layered perovskite Ca3Ti2O7, point defect Na_Ca by r2SCAN, against HSE06's band edges → donor ionization energy ΔED from the conduction band edge 3.10 eV, depth ΔE of the deepest defect level from the closer of Ec and Ev 0.96 eV, acceptor level above the VBM 0.96 eV
anti-ReO3 Cu3N by DFT-r2SCAN → mean atomic volume 13.6 A^3/atom [experiment: volume = 13.87 Å³/atom (diffraction)]